{"compound": "delta-MoN", "space_group": "No. 186", "system": "under biaxial strain of +1.2% in the (0001) plane", "method": "DFT (PBE)", "average volume per atom [A^3/atom]": 10.3, "measured": "unstrained MoN (P63mc): volume = 10.01 Å³/atom (diffraction)"}
{"compound": "In2CrO6", "space_group": "P-31m", "system": "+1.5% uniaxial strain along [0001]", "method": "DFT (PBEsol)", "remark": "without LO-TO splitting", "top zone-centre optical mode [1/cm]": 731}